Computed values

crystal  symmetry  system  experiment  method  remark  V/N [Å³/atom]
ordered Hg₀.₂Mg₀.₈Se₀.₄Te₀.₆  R3m, #160  -  -  GGA-PBEsol  -  31
Ru₆Zr₂C  Fm3̄m, #225  -  -  GGA-PBEsol  -  14
Pt₂Ni₃Co₃  Pmmm, #47  -  -  EAM (force field)  -  12
Cr3NiP4  Pm  -  -  GGA-PBEsol  -  12
AlGaN2  P3m1  -  -  SCAN  -  11
LaCuGa  P63/mmc  -  -  r²SCAN  doubtful: it relaxed to a cell whose proportions differ from the given one's by over 8%  23
Pb₂Al₆Mn  P6̄2m, #189  -  -  HISS  doubtful  20
W2CoPt2Ni  P4mm  -  -  MACE-MPA-0 (machine-learned potential)  -  14
TaS₂  Fmm2, #42  -  TaS2 (P63/mmc): volume 19.18 Å³/atom (diffraction)  vdW-DF-cx  -  19
ordered Sn₀.₅Si₆.₅Pb  P4̄2m, #111  ε_biax = -2.4% in the (001) plane  -  GFN1-xTB (tight binding)  -  24
InAl4P4Sb  R3m  +2% biaxial strain in the (0001) plane  -  r²SCAN  -  24
Bi2O2Se  I4/mmm  -2.4% uniaxial strain along [100]  unstrained Bi2O2Se (I4/mmm): volume 18.49 Å³/atom (diffraction)  r²SCAN  -  18
MoV₂Se₆  P6̄m2, #187  uniaxial strain ∥ [112̄0]: +1%  -  rev-vdW-DF2  -  21
ZnPd  Pmmn, #59  -  ZnPd (P4/mmm): volume 14.06 Å³/atom (diffraction)  r²SCAN  -  14
W₃TiS₇Te  P3m1, #156  -  -  r2SCAN+D3(BJ)  -  19
CsGeO6Cl  P312  -0.8% uniaxial strain along [11-20]  -  HSE  -  15
C₇H₉NO₂S  P1, #1  -  volume 10.14 Å³/atom (295 K, diffraction)  r2SCAN+D3(BJ)  doubtful: the cell isn't fully relaxed  9
P  P2/m, #10  -  P (Cmce): volume 19.03 Å³/atom (293 K, diffraction)  vdW-DF-cx  -  19
Al₂Lu₆O  Fm3̄m, #225  -  -  GGA-PBEsol  -  21
Ne  Fm3̄m, #225  -  -  r2SCAN+D3(BJ)  doubtful: two programs disagree under rVV10  17
TiAg₂K₂S₄  C222, #21  C222-type order, 100% pairs of dissimilar atoms  -  GGA-PBEsol  -  24
In₂Cr₂C  P6₃/mmc, #194  -  -  GGA-PBEsol  -  14
AlAgS₂  P3m1, #156  uniaxial strain ∥ [112̄0]: -0.5%  unstrained AlAgS2 (P3m1): volume 18.14 Å³/atom (diffraction)  r²SCAN  -  18
SbAl3N2P2  P3m1  -  -  GGA-PBEsol  -  15
In₄Co₂Y₃  P6̄, #174  -  -  r²SCAN  -  21
Al₃Ni₂Co₃Ti₂  P4mm, #99  -  -  CHGNet 0.3.0 (machine-learned potential)  -  12
FeB₄  Pnnm, #58  -  volume 7.28 Å³/atom (diffraction)  GGA-PBEsol  -  7
Sn2GeSi5  Amm2  -  -  PET-MAD-S 1.6 (machine-learned potential)  -  24
Al₂GeS  I4̄2d, #122  -  -  HSE  -  22
C₁₃H₁₀N₄S₅  C2, #5  at 2 GPa  -  r2SCAN+D3(BJ)  -  11
Ca2NiPtO6  P-3m1  -  -  LDA+U  -  12
Al₃In₄As₄Sb₃  R3m, #160  -  -  r²SCAN  -  29